Calculated properties

Compound; Symmetry; System; Method; Remark; Highest-frequency Γ mode without LO–TO splitting [cm-1]; measured
ordered ZnSe0.5Te0.5; R3m; -; CHGNet 0.3.0 (machine-learned potential); without LO-TO splitting; 166; -
MnNbO4; Cmmm; -; MACE-MPA-0 (machine-learned potential); "not the ground state; without LO-TO splitting"; 721; -
Sn3Si2C3; Pm; -; PET-MAD-S 1.6 (machine-learned potential); without LO-TO splitting; 845; -
ordered W0.5Mo0.5O3; P4/mmm; -; PET-OMAD-S (machine-learned potential); without LO-TO splitting; 934; -
WO3; Pm-3m; -3% biaxial strain in the (110) plane; DFT-PBE; without LO-TO splitting; 692; -
AlGa2N2Sb; P3m1; -; MACE-MPA-0 (machine-learned potential); without LO-TO splitting; 582; -
As2O6Sr; P-31m; at a pressure of 2 GPa; DFT (LDA); without LO-TO splitting; 754; -
Al2GaInO6; R3; -; MACE-MPA-0+D3(BJ) (machine-learned potential); without LO-TO splitting; 686; -
TaTi; Cmmm; -; DFT (LDA); without LO-TO splitting; 167; -
ordered Si0.5Ge0.5; Ama2; uniaxial strain ε = -1.6% along [100]; DFT (LDA); without LO-TO splitting; 490; Si0.5Ge0.5 (diamond-type random alloy, Fd-3m): highest zone-centre phonon 490 cm⁻¹ (film, 300 K, Raman scattering)
CoNiRh4S8; F-43m; -; MACE-MPA-0 (machine-learned potential); without LO-TO splitting; 315; -
MgNi2O3; P-3m1; -; rigid-ion Morse (force field); without LO-TO splitting; 714; -
InO7Si2Y; C2; -; DFT-PBE; without LO-TO splitting; 1050; -
RuSi; P213; on the lattice of CoSi; PET-OMAD-S (machine-learned potential); without LO-TO splitting; 561; -
In3GaP4; I-43m; -; DFT-PBE; without LO-TO splitting; 296; -
Cu6S2HCl; C2; -; PET-OMat-S (machine-learned potential); without LO-TO splitting; 1225; -
rock-salt BaSe; -; biaxial ε_∥ = -0.75%, (001) plane; DFT-PBEsol; without LO-TO splitting; 114; unstrained BaSe (Fm-3m): highest zone-centre phonon 100 cm⁻¹ (infrared reflection TO mode)
3R-MoS2; R3m; +2.25% biaxial strain in the (0001) plane, other dimensions held; PBE+D3(BJ); without LO-TO splitting; 452; unstrained MoS2 (P63/mmc): highest zone-centre phonon 470 cm⁻¹ (300 K, infrared reflectivity)
Au6CTe; P-6m2; -; PET-OMat-S (machine-learned potential); without LO-TO splitting; 507; -
ordered In0.25Ga0.75N; Pm; -; DFT-PBE; without LO-TO splitting; 663; -
Al4As2PSb; P3m1; -; PET-MAD-S 1.6 (machine-learned potential); without LO-TO splitting; 428; -
Bi3Sb5; R3m; -; DFT-PBEsol; without LO-TO splitting; 138; -
O6SnTi2; C222; -; rigid-ion Morse (force field); without LO-TO splitting; 947; -
MgGeZnO3; P3m1; -; DFT-PBEsol; without LO-TO splitting; 577; -